First-principles data

When CaLaPdAu (Amm2) is calculated with DFT-PBEsol, the formation energy is -0.77 eV/atom.
We ran GW (G₀W₀@PBEsol) on B3As2Sb (I-4m2) and found that its calculated band gap is 1.33 eV.
When SbNO (Cc) is calculated with DFT-HSE06, the calculated smallest direct gap is 3.085 eV.
We ran PBEsol+D3(BJ) on BCl3 (P63/m) (at p = 2 GPa) and found that its volume is 20.5 Å³/atom. Experiment gives BCl3 (P63/m) at ambient pressure a volume of 26.21 Å³/atom (diffraction).